Calculated properties

Compound, Space group, System, Method, Remark, Result, lab value
AlAsC2Nb4, "P-6m2, No. 187", -, r2SCAN meta-GGA, -, unit-cell parameter a 3.230 angstrom; unit cell dimension c 12.86 angstrom; volumetric mass density 7.113 g/cm³; mean nearest-neighbour distance 2.342 angstrom, -
C2N2TaZr3, "P-6m2, No. 187", -, r2SCAN meta-GGA, -, D(E) averaged from about 0.2 eV below to about 0.2 eV above EF 0.349 states/eV per atom, -
CaO2SSi, "P4mm, No. 99", -, SevenNet-l3i5 (machine-learned potential), -, minimum optical phonon frequency ω_min at the Γ point (imaginary modes negative) 188.4 cm⁻¹, -
I4InKRb2, "P2/m, No. 10", -, HSE06 hybrid DFT, -, calculated VBM–CBM gap 3.68 eV, -
Cs2Te, Fm-3m, -, MS0, -, formation energy per atom -1.15 eV/atom, "Cs2Te (Pnma): formation enthalpy = -363 kJ/mol (at 298.15 K, by solution calorimetry)"
IrMoPt, "I4mm, No. 107", -, r2SCAN meta-GGA, -, formation energy per atom -0.27 eV/atom, -
NbO6ScSr2, "Fm-3m, No. 225", -, MACE-MPA-0 (machine-learned potential), without LO-TO splitting, top zone-centre optical mode 806 cm⁻¹, -
AuCuMg6Zn4, "Imm2, No. 44", -, LAK, -, D(E) averaged from about 0.4 eV below to about 0.4 eV above EF 0.231 states/eV per atom, -
K3P (potassium phosphide), "P6_3/mmc, No. 194", +2.4% biaxial strain in the (0001) plane, DFT (PBEsol), -, strain energy per atom 4.405 meV per atom; ⟨σ∥⟩ (tension positive) 0.842 GPa, -
B3N2P, "I-4m2, No. 119", -, GAM, -, cell volume per atom 7.7 Å³ per atom, -
CaMoAsO6, P312, -, vdW-DF2, doubtful, formation energy per atom -2.21 eV/atom, -
IrLaSc, "P4/nmm, No. 129", -, PET-MAD-S 1.6 (machine-learned potential), doubtful: it relaxed to a cell whose proportions differ from the given one's by over 8%, formation energy per atom -0.78 eV/atom, -
InN5Sc4, "Immm, No. 71", -, DFT (PBEsol), -, average electron effective mass 0.29 m0, -
hcp iron, "P6_3/mmc, No. 194", -, PET-OMat-S (machine-learned potential), -, cell volume per atom 10.2 Å³ per atom, "Fe (Im-3m): volume = 11.70 Å³/atom (8 K, diffraction)"
Al3CoIr2Ti3, "P-62m, No. 189", -, HSE06 hybrid DFT, -, minimum optical phonon frequency ω_min at the Γ point (imaginary modes negative) 101.8 cm⁻¹, -
Cu4LaZn2, "I4/mmm, No. 139", -, HSE06 hybrid DFT, -, calculated VBM–CBM gap 0.00 eV, -
Au2BaP2Sr, "P-3m1, No. 164", -, DFT (PBEsol), -, formation energy per atom -0.94 eV/atom, -
Ti3Pt2Al, P4/mmm, -, HSE06 hybrid DFT, -, C33 279.3 GPa; C44 115.3 GPa; Poisson's ratio (Hill) 0.317; aggregate compressional wave velocity VP 5.202 km/s; aggregate shear-wave velocity VS 2.691 km/s; Debye temperature ΘD from the average sound velocity 360.3 K, -
HfTa2W5, "P-4m2, No. 115", -, HSE06 hybrid DFT, -, formation energy per atom 0.03 eV/atom, -
HfOTi2, "Cmmm, No. 65", -, MACE-MPA-0 (machine-learned potential), -, formation energy per atom -1.50 eV/atom, -
Cu4NbRh, "F-43m, No. 216", at 6 GPa, HSE06 hybrid DFT, without LO-TO splitting, top zone-centre optical mode 400 cm⁻¹, -
AsAuCa2, "Fm-3m, No. 225", -, DFT-LDA, -, formation energy per atom -1.03 eV/atom, -
InAl2PAs2, Imm2, at 4 GPa, HSE06 hybrid DFT, -, calculated lowest direct bandgap 2.506 eV, -
Cu2ZnSnSe4 (CZTSe), "I-42m, No. 121", -1% biaxial strain in the (110) plane, PET-OMAD-S (machine-learned potential), -, minimum optical phonon frequency ω_min at the Γ point (imaginary modes negative) 57.25 cm⁻¹, -
CaMgAsO4F, C2/c, at 12 GPa, PET-MAD-S 1.6 (machine-learned potential), -, cell volume per atom 10.9 Å³ per atom, CaMgAsO4F (C2/c) at ambient pressure: volume = 12.11 Å³/atom (diffraction)
Mo2N5W3, "P-6m2, No. 187", -, r2SCAN meta-GGA, -, D(E) averaged from about 0.2 eV below to about 0.2 eV above EF 0.565 states/eV per atom, -
AgAuIn3Sn, "Pmm2, No. 25", -, r2SCAN meta-GGA, without LO-TO splitting, top zone-centre optical mode 146 cm⁻¹, -
Ni2PdSe4, Cmmm, -, DFT-LDA, -, D(E) averaged from about 0.4 eV below to about 0.4 eV above EF 0.713 states/eV per atom, -
HNiRb, "Cmcm, No. 63", -, HSE06 hybrid DFT, -, D(E) averaged from about 0.2 eV below to about 0.2 eV above EF 0.140 states/eV per atom; spin polarisation near the Fermi level -6.36 %; GH 8.07 GPa; Young's modulus (Voigt–Reuss–Hill average) 20.95 GPa; largest on-site spin moment 0.629 μB; Poisson's ratio (Hill) 0.298, -
LiIBr2, P63/mmc, -, r2SCAN meta-GGA, doubtful, mean clamped-ion dielectric constant 4.439; orientationally averaged refractive index in the long-wavelength limit 2.107, -
ZrNiCuAl, F-43m, -, r2SCAN meta-GGA, -, D(E) averaged from about 0.2 eV below to about 0.2 eV above EF 0.419 states/eV per atom; mean magnitude of the group velocity on the Fermi surface 3.889 10⁵ m/s, -
GaInScZn, "Pmmm, No. 47", -, MACE-MPA-0 (machine-learned potential), -, GH 40.85 GPa; Young's modulus (Voigt–Reuss–Hill average) 102.7 GPa; Poisson's ratio (Hill) 0.257; aggregate compressional wave velocity VP 4.391 km/s; aggregate shear-wave velocity VS 2.511 km/s; Debye temperature ΘD from the average sound velocity 311.9 K, -